Simulation summary

Task: estimate the DFT-PBEsol result for NiRh2Sc in No. 123.
Answer: density of states within about 0.4 eV of the Fermi level 1.069 states/eV per atom

Task: estimate the HISS result for Al4O7Sr in No. 15.
Answer: theoretical widest gap near the Fermi level 6.518 eV and theoretical gap between filled and empty levels 6.518 eV
When Al4O7Sr (C2/c) is measured, the optical gap is 5.11 eV (powder, doped with 15% Dy3+, combustion synthesis, UV absorption).

Task: estimate the AM05 result for an Al4CrRu5(110) slab in No. 123 (d_slab = 8.4 Å).
Answer: theoretical band gap 0.00 eV

Task: estimate the DFT-PBEsol result for an AgAsIn2Se2(100) slab in No. 119 (d_slab = 8.5 Å).
Answer: work function 4.69 eV

Q: What does BEEF-vdW give for Zn_Li in BLiMnO3 in No. 174 (1 in every 6 substituted) (remark: not the ground state; doubtful: the moment doesn't fit the electron count, so bands are partly filled on this k-mesh)?
A: The theoretical widest gap near the Fermi level is 1.409 eV and the theoretical gap between filled and empty levels is 0.000 eV.

Task: estimate the MACE-MPA-0 (machine-learned potential) result for AlCNbZr in No. 164.
Answer: formation energy -0.61 eV per atom

Task: estimate the r2SCAN+rVV10 result for BiGe2NbO6 in No. 1.
Answer: theoretical band gap 2.27 eV

Task: estimate the DFT (r2SCAN) result for an AgBa2(10-10) slab in No. 164 (d_slab = 16.4 Å).
Answer: surface energy 0.41 J/m²

Task: estimate the DFT (r2SCAN) result for the (110) surface of MnCo4 in I4/m (11.6 Å film).
Answer: work function 4.52 eV

Q: What does r2SCAN+SOC give for Bi_As (next to 6 Zr) in As2HfSb2Zr3 in No. 156 (1 in every 8 substituted)?
A: The density of states within about 0.4 eV of the Fermi level is 0.335 states/eV per atom.

Q: What does WC give for Nb_Mo in MoSnW in No. 139 (1 in every 10 substituted)?
A: The density of states within about 0.4 eV of the Fermi level is 0.434 states/eV per atom.

Task: estimate the DFT-PBEsol result for an AgDySb2(100) slab in No. 129 (d_slab = 4.3 Å).
Answer: density of states within about 0.2 eV of the Fermi level 2.112 states/eV per atom, spin polarisation near the Fermi level -75.48 % and largest spin moment on one atom 4.563 μB

Task: estimate the DFT (r2SCAN) result for a BaGeNi2(11-20) slab in No. 166 (d_slab = 4.1 Å).
Answer: mean distance to the nearest neighbour 2.488 Å, distance between the film's outermost nuclei 2.587 Å and shortest distance between two atoms 2.292 Å

Task: estimate the DFT-PBEsol result for the (100) surface of Pb2AuI7 in P-1 (8.6 Å film).
Answer: ionization energy 5.86 eV

Q: What does HSE06+D3(BJ) give for an atomically thin sheet of Mo3NbS8 in No. 8 (layer count 2)?
A: The work function is 6.19 eV.

Task: estimate the hybrid DFT (HSE06) result for Ir substituting for Mg in post-perovskite MgGeO3 in Cmcm (1 in 6).
Answer: theoretical widest gap near the Fermi level 1.632 eV, theoretical gap between filled and empty levels 1.366 eV, net spin moment of the cell 1 μB and largest spin moment on one atom 0.758 μB
Experiment gives undoped MgGeO3 (Pbca) an optical gap of 5.68 eV (polycrystal, 295 K, diffuse reflectance).